LDA run on cesium lead chloride [Cmcm] (remark: doubtful: it relaxed to a cell whose proportions differ from the given one's by over 8%) finished: volume = 30.3 A^3/atom; vs experiment: CsPbCl3 (Pm-3m): volume 35.22 Å³/atom (diffraction)
MACE-MPA-0 (machine-learned potential) run on MgSc2Hf [P4/mmm] finished: volume = 23.2 A^3/atom